Computed values

KScO2 (space group R-3m, rhombohedral) / HSE / computed energy gap: 5.36 eV
KGeP (space group P6_3mc, hexagonal) / HSE / computed energy gap: 1.37 eV
Sr2Ga3SnH3 (space group P3m1, trigonal) / r2SCAN+rVV10 / computed energy gap: 0.16 eV
Na2SrSnS4 (space group Fmm2, orthorhombic) / DD-r2SCANH with spin-orbit coupling / computed energy gap: 4.07 eV; vs experimental value: Na2SrSnS4 (R3c): optical gap 3.12 eV (at an unstated temperature, from the absorption edge)
ilmenite-type NaNbO3 (space group R-3, rhombohedral) / HSE / computed energy gap: 5.66 eV; vs experimental value: NaNbO3 (Pbcm): band gap 3.48 eV
tetragonal double perovskite Sr2ZnWO6 / HSE / computed energy gap: 4.71 eV
CsTaO3 (space group Pmma) / r²SCAN / computed energy gap: 2.94 eV
RbNaSeO3 (space group P6_3mc, hexagonal) / HSE / computed energy gap: 6.01 eV
AsTeI (space group P-3m1) / HSE / computed energy gap: 1.33 eV
BeSc2S4 (space group P-3m1, trigonal) / r²SCAN / computed energy gap: 1.52 eV
Cu2ZrCl6 (space group C2, monoclinic) / r2SCAN+rVV10 / computed energy gap: 1.57 eV
LuAg4 (space group I4/m, tetragonal) / r²SCAN / computed energy gap: 0.00 eV
K2CaSnTe4 (space group I-42m, tetragonal) / HSE / computed energy gap: 1.75 eV
NaBeF3 (space group Cc) / HSE / computed energy gap: 8.88 eV
KCuS (space group Pnma) / HSE / computed energy gap: 2.94 eV
InAlTeO6 (space group P312, trigonal) / DD-r2SCANH with spin-orbit coupling / computed energy gap: 5.36 eV
InBF4 (space group P4/nmm) / HSE / computed energy gap: 5.31 eV
ScGaF6 (space group R-3, rhombohedral) / r²SCAN / computed energy gap: 7.42 eV
ZrO2 (space group Pnma, orthorhombic) / DD-r2SCANH with spin-orbit coupling / computed energy gap: 6.60 eV; vs experimental value: ZrO2 (P21/c): band gap 5.5 eV
CaSbO2I (space group I4mm, tetragonal) / r2SCAN+rVV10 / computed energy gap: 2.17 eV
Na2Ca3CuSb3 (space group Amm2, orthorhombic) / HSE / computed energy gap: 1.22 eV
HgZn3Al2 (space group P6_3/mmc, hexagonal) / r²SCAN / computed energy gap: 0.00 eV
Ag2ZnGeS4 (space group I-42m, tetragonal) / r²SCAN / computed energy gap: 1.02 eV; vs experimental value: band gap 2.5 eV (tetragonal)
AgScO2 (space group P63/mmc) / r²SCAN / computed energy gap: 2.56 eV; vs experimental value: AgScO2 (R-3m): optical gap 3.8 eV (powder, diffuse reflectance)
FeRuP8 (space group C2, monoclinic) / HSE / computed energy gap: 1.73 eV
MgMn2As2 (space group P-3m1, trigonal) / r²SCAN / computed energy gap: 0.92 eV
CsHBr4 (space group C2/m, monoclinic) / HSE / computed energy gap: 3.41 eV
Sr2WRe2O12 (space group Pba2, orthorhombic) / HSE / computed energy gap: 4.00 eV
CsPtTlP2 (space group Cmcm, orthorhombic) / HSE / computed energy gap: 1.04 eV
Rb2LiVO4 (space group Cmc21) / r²SCAN / computed energy gap: 4.38 eV; vs experimental value: optical gap 3.8 eV (at an unstated temperature, by diffuse reflectance, on a polycrystalline sample)
LaPd (space group Cmcm, orthorhombic) / r²SCAN / computed energy gap: 0.00 eV
RhSi2P2 (space group P2_1/c, monoclinic) / r²SCAN / computed energy gap: 0.00 eV